Computed values

1. LiSe2Sm in No. 141: r2SCAN+rVV10 bulk modulus 51 GPa
2. Ag2HgSnTe3S in P1: r2SCAN+rVV10 bulk modulus 25 GPa
3. Ta$_{2}$Sr$_{4}$O$_{9}$ in P$\bar{3}$c1: r2SCAN+rVV10 bulk modulus 110 GPa
4. low-temperature orthorhombic NiLa$_{2}$O$_{4}$: r2SCAN+U bulk modulus 141 GPa
5. GaAu$_{8}$K$_{4}$ in C2/m: r2SCAN bulk modulus 56 GPa
6. La2PbTe in R-3m: r2SCAN+rVV10 bulk modulus 51 GPa
7. chromium gallium carbide (Cr$_{2}$GaC) in P6$_{3}$/mmc: r2SCAN bulk modulus 145 GPa; vs measured: bulk modulus = 188 GPa (powder, synchrotron XRD in a diamond anvil cell to 50 GPa)
8. La31Pb in Pm-3m: r2SCAN bulk modulus 25 GPa
9. TmMn2O6 in P-31m: r2SCAN+U bulk modulus 175 GPa
10. VBe$_{15}$O$_{16}$ in P1: r2SCAN bulk modulus 213 GPa
11. Sn$_{3}$CoCd$_{4}$Ag$_{8}$Se$_{12}$S$_{4}$ in Cm: r2SCAN+rVV10 bulk modulus 54 GPa
12. Bi$_{2}$Sc$_{2}$BaO in P4/mmm: r2SCAN bulk modulus 56 GPa
13. Rh$_{2}$Sc$_{5}$ in C2/c: r2SCAN bulk modulus 83 GPa
14. scheelite-type LuVO4 in I41/a: r2SCAN bulk modulus 166 GPa; vs measured: LuVO4 (I41/amd): bulk modulus = 147 GPa (powder, high-pressure X-ray diffraction in methanol-ethanol)
15. MgNb3O8 in Cm: r2SCAN bulk modulus 143 GPa
16. AlGe in P2$_{1}$/c: r2SCAN bulk modulus 62 GPa
17. Ir$_{17}$CrLa$_{27}$ in P1: r2SCAN bulk modulus 62 GPa
18. YHf2N3 in P63/mmc: r2SCAN bulk modulus 230 GPa
19. Zn$_{4}$Ir in I4/m: PBEsol bulk modulus 143 GPa
20. Pt$_{7}$Mg in Fm$\bar{3}$m: r2SCAN bulk modulus 241 GPa
21. GaLi$_{4}$F$_{7}$ in F$\bar{4}$3m: r2SCAN+rVV10 bulk modulus 64 GPa
22. Gd2Hg in I4/mmm: r2SCAN bulk modulus 56 GPa
23. Ge$_{2}$TeSe in Pm: r2SCAN+rVV10 bulk modulus 38 GPa; vs measured: Ge2TeSe (alloy, R3m): bulk modulus = 43 GPa (synchrotron powder XRD in a diamond anvil cell)
24. IrRu$_{48}$W$_{15}$ in Fmm2: r2SCAN bulk modulus 335 GPa
25. TiHf$_{2}$O$_{6}$ in Pbcn: r2SCAN bulk modulus 170 GPa
26. ReCa$_{4}$N$_{4}$ in P$\bar{1}$: r2SCAN bulk modulus 93 GPa
27. YCu9Si2 in I41/amd: r2SCAN bulk modulus 144 GPa
28. Nb$_{4}$Mg$_{3}$O$_{12}$F$_{2}$ in R$\bar{3}$m: r2SCAN bulk modulus 131 GPa
29. Pt$_{8}$Sr$_{3}$Rb in R3m: r2SCAN bulk modulus 124 GPa
30. IrLa$_{4}$Te$_{3}$ in Cmmm: r2SCAN+rVV10 bulk modulus 54 GPa
31. BaSr(O2)2 in C2/m: r2SCAN bulk modulus 56 GPa
32. parkerite-type Bi$_{2}$Rh$_{3}$Se$_{2}$: r2SCAN bulk modulus 54 GPa